compound  symmetry  system  measured  functional  result
rutile germanium(IV) oxide  -  -  formation enthalpy = -580.1 kJ/mol (298.15 K)  GGA-PBEsol  ΔE_f -1.8 eV/atom
calcite-type gallium orthoborate  -  neutral B vacancy, 40-atom cell, from the pure elements  -  GGA-PBEsol  formation energy 10.5 eV
IrO2  -  (100) film, about 11 Å thick  -  GGA-PBEsol  unit-cell edge length a 3.156 Å; lattice constant b 4.479 Å; avg. NN distance r_NN 1.956 Å; geometric thickness (center to center of the outermost atoms) 10.94 Å
Ag1 Ba1 O2  -  (001)-oriented slab, about 9 Å thick (on the ordered crystal's own axes), with Rb for the outermost Ba  -  r²SCAN  work function φ 4.7 eV
Au2Cu  P-3m1  -  -  WC  near-Fermi-level density of states (DOS, window half-width ≈ 0.2 eV) 0.285 states/eV per atom; avg. Fermi velocity v_F 11.44 10⁵ m/s
In6 La1  P4/nbm  -  -  DFT-LDA  near-Fermi-level density of states (DOS, window half-width ≈ 0.4 eV) 0.250 states/eV per atom
Rh3 Si2  P-3m1  Rh-site Fe (12-fold site), 1 in 18  -  r²SCAN  near-Fermi-level density of states (DOS, window half-width ≈ 0.4 eV) 0.238 states/eV per atom; spin polarisation of the electronic states near the Fermi level -6.85 %; total spin moment m_s of the cell 1.791 μB; largest local magnetic moment (spin contribution) 1.969 μB
ordered PtGe0.5Si0.5  Pmn21  (100)-oriented surface, 5.5 Å film  -  GGA-PBE  work function φ 4.8 eV